Computed values

According to GGA-PBEsol, 2H-copper aluminum oxide [#194] has a frequency of the lowest Γ-point optical mode (negative values denote imaginary frequencies) of 62.34 cm-1. At the HSEsol level, TiWO5 [#31] shows a computed direct band gap of 3.142 eV. According to PET-OMat-S (machine-learned potential), PbSrTi2O6 [#99] (under uniaxial strain of -1.5% in the [110] direction) has an E_strain of 1.740 meV per atom and an applied uniaxial stress (σ > 0 for tension) of -2.303 GPa. At the DFT-LDA level, ScIn4GaN6 [P3m1] (+1% biaxial strain in the (0001) plane) shows an E_strain of 2.088 meV per atom and a mean in-plane normal stress in the tension-positive convention of 2.474 GPa. According to MACE-MPA-0 (machine-learned potential), Cu3SbS4 [I-43m] has a volume of 17.7 Å^3/atom. When Cu3SbS4 (I-42m) is measured, the volume is 19.55 Å³/atom (diffraction). At the HSE06+D3(BJ) level, In4Ga2P3As3 [#8] (+3.6% [001]/[010] shear strain) shows a computed direct band gap of 0.958 eV. According to revPBE, CoCuAl [#74] (at a pressure of 12 GPa) has a N(E) within ~0.2 eV of EF of 0.546 states/eV per atom, a spin polarisation of the electronic states near the Fermi level of -29.76 % and a maximum spin magnetic moment on a single atom of 0.903 μ_B. At the GGA-PBEsol level, anatase (titanium dioxide) (-1% (110) biaxial strain) shows an E_strain of 1.681 meV per atom and a mean in-plane normal stress in the tension-positive convention of -2.178 GPa.